DFT results

According to r2SCAN+D3(BJ)-ATM, RbScTeSe in No. 1 has a formation enthalpy of -1.7 eV atom⁻¹.

At the DFT (PBEsol) level, hafnium pyrovanadate (HfV$_2$O$_7$) in No. 205 shows a min. optical phonon freq. at Γ (imag. as negative) of 47.37 cm-1, a mean high-frequency relative permittivity of 4.099, a direction-averaged n(0) of 2.025 and a birefringence Δn (n$_e$ − n$_o$) of 0.000.

According to DFT (r2SCAN), Ra$_2$SrWO$_6$ in No. 12 has a formation enthalpy of -2.9 eV atom⁻¹.

According to DFT (r2SCAN), half-Heusler TaCoSn has a C$_{44}$ of 83.01 GPa, a ν$_H$ of 0.277, a polycrystalline longitudinal sound velocity of 5.175 km s⁻¹, a polycrystalline transverse sound velocity of 2.875 km s⁻¹ and an elastic-constant Debye temperature T$_D$ of 368.6 K.

According to PBEsol+U+D3(BJ)-ATM, LuScCu$_2$O$_2$Te$_2$ in No. 99 has a hole conductivity effective mass (directional harmonic mean) of 0.380 mₑ, a shear modulus (VRH average) of 43.64 GPa, an E$_{VRH}$ of 113.8 GPa, a C$_{11}$ of 190.2 GPa and a C$_{12}$ of 58.18 GPa.

At the r2SCAN+rVV10 level, TiVCo$_2$As$_2$ in No. 115 shows a magnetization M of 0.2 Bohr magnetons per atom.

According to HISS, ZnRh$_2$In in No. 225 (remark: without LO-TO splitting) has a highest Γ-point phonon frequency of 212 cm-1.

According to DFT (r2SCAN), NiCu$_3$Ag in No. 8 has a theoretical bandgap energy of 0.0 eV.

According to r2SCAN+SOC, Au$_2$In$_2$SnSb in No. 160 has a volume of 25 A^3/atom.

At the DFT (r2SCAN) level, Ag$_2$ZnGeSeTe$_3$ in No. 8 (lattice parameters set to Ag$_2$CdGeSeTe$_3$ values) shows an average nearest-neighbour interatomic distance of 2.607 Å and a mean distance d$_{avg}$ of the 4 nearest atoms from the Zn site of 2.712 Å.

At the hybrid DFT (HSE06) level, TiN in P63/mmc (started as P63/mmc) shows an average DOS within approximately ±0.2 eV of the Fermi level of 0.390 states/eV per atom and an average v$_F$ of 6.031 10⁵ m/s.

At the DFT-LDA level, zinc telluride (ZnTe) in No. 181 shows a formation enthalpy of -0.3 eV atom⁻¹. In experiments on ZnTe (F-43m), the formation enthalpy is -28.1 kcal/mol, or -0.609 eV/atom (298 K).

According to SCAN, ordered Mg$_{0.2}$Zn$_{0.8}$S in No. 119 (remark: doubtful: it includes the strain energy of another functional's geometry) has a formation enthalpy of -1.1 eV atom⁻¹.

At the DFT (r2SCAN) level, Nb$_3$Mo$_4$ in No. 166 shows a bulk resistivity at room temperature of 5 uOhm cm.

At the r2SCAN+D3(BJ)+SOC level, Ti2NbMoN2 in Imm2 shows a volume of 12 A^3/atom.

According to GW (G₀W₀@r2SCAN), CaGa$_2$As$_2$ in No. 166 has a theoretical bandgap energy of 0.5 eV.

At the DFT (r2SCAN) level, PbSnSSe in P2/m (+0.8% biaxial strain in the (010) plane) shows a theoretical bandgap energy of 0.0 eV.

According to DFT (PBEsol), Ti2MoCN2 in I4/mmm has a theoretical bandgap energy of 0.0 eV.

According to DFT (r2SCAN), ScAl3N4 in Amm2 (at 10 GPa) has a lattice parameter along the a axis of 3.122 Å, a b-axis lattice constant of 6.291 Å, a unit-cell parameter c of 8.868 Å, a crystallographic density D$_x$ of 3.470 g/cc, an average nearest-neighbour interatomic distance of 1.886 Å and a shortest Al–X distance (X in the first shell) of 1.843 Å.

According to DFT (r2SCAN), In$_7$P$_4$As$_3$ in No. 160 has a formation enthalpy of -0.4 eV atom⁻¹.

According to DFT (PBEsol), SrCo$_2$GeP in No. 107 has a ρλ perpendicular to the c-axis of 14.73 10⁻¹⁶ Ω m², a ρ$_0$ × λ (∥ c) of 17.60 10⁻¹⁶ Ω m², a ν$_H$ of 0.249, a polycrystalline longitudinal sound velocity of 4.814 km s⁻¹, a polycrystalline transverse sound velocity of 2.781 km s⁻¹ and an elastic-constant Debye temperature T$_D$ of 360.7 K.

At the DFT (r2SCAN) level, ordered Ba$_{0.5}$Sr$_{0.5}$AuGaSn$_2$ in No. 38 (remark: without LO-TO splitting) shows a highest Γ-point phonon frequency of 199 cm-1.

At the DFT (r2SCAN) level, KGa2F7 in Cmmm shows a crystallographic density D$_x$ of 4.263 g/cc, an average nearest-neighbour interatomic distance of 1.999 Å, a lattice parameter along the a axis of 6.123 Å, a b-axis lattice constant of 10.47 Å, a unit-cell parameter c of 3.787 Å and a mean distance d$_{avg}$ of the 7 nearest atoms from the Ga site of 1.973 Å.

At the DFT (PBEsol) level, ordered K$_{0.5}$Na$_{0.5}$O$_3$At in No. 146 shows a hole conductivity effective mass (directional harmonic mean) of 0.161 mₑ, a shear modulus (VRH average) of 27.18 GPa, an E$_{VRH}$ of 68.91 GPa, a highest phonon frequency at q = 0 for the cell used in the calculation of 680.5 cm-1, a mixing energy relative to KO$_3$At and NaO$_3$At in the R3c structure of 12.52 meV per atom and a ν$_H$ of 0.268.

At the DFT (PBEsol) level, Ti$_6$HfNb$_2$In$_3$ in No. 65 (+2.4% (001) biaxial strain) (remark: without LO-TO splitting) shows a highest Γ-point phonon frequency of 236 cm-1.

At the optB88-vdW level, zinc selenide (ZnSe) in No. 225 shows a theoretical bandgap energy of 0.0 eV. Measurements on ZnSe (phase not stated) find a band gap of 2.7 eV (300 K, direct; zincblende and wurtzite not distinguished).

According to WC, manganese distannide (MnSn$_2$) in No. 123 (remark: not the ground state) has an average DOS within approximately ±0.2 eV of the Fermi level of 0.746 states/eV per atom, an average v$_F$ of 5.082 10⁵ m/s, a near-E$_F$ spin polarization of -28.19 % and a maximum local spin moment of 3.323 Bohr magnetons. In the lab, MnSn2 (I4/mcm) shows an ordered moment of 2.33 μB (for Mn, neutron diffraction).

According to PBE0+SOC, ScAuO$_2$ in No. 194 has a volume of 14 A^3/atom.

According to r2SCAN+rVV10, Sc$_2$CO in No. 166 has a formation enthalpy of -2.1 eV atom⁻¹.

According to HSE12, NaZn$_2$GaO$_4$ in No. 121 (-1% (110) biaxial strain) has a theoretical min. direct gap of 3.866 eV.

At the SevenNet-0+D3(BJ) (machine-learned potential) level, ordered ScAl$_{0.75}$In$_{0.25}$O$_3$ in No. 2 shows a shear modulus (VRH average) of 92.23 GPa, an E$_{VRH}$ of 238.5 GPa, a highest phonon frequency at q = 0 for the cell used in the calculation of 718.0 cm-1, a ν$_H$ of 0.293, a polycrystalline longitudinal sound velocity of 8.193 km s⁻¹ and a polycrystalline transverse sound velocity of 4.433 km s⁻¹.

According to hybrid DFT (HSE06), Y$_2$CdCu in No. 123 has a bulk modulus B of 62 GPa.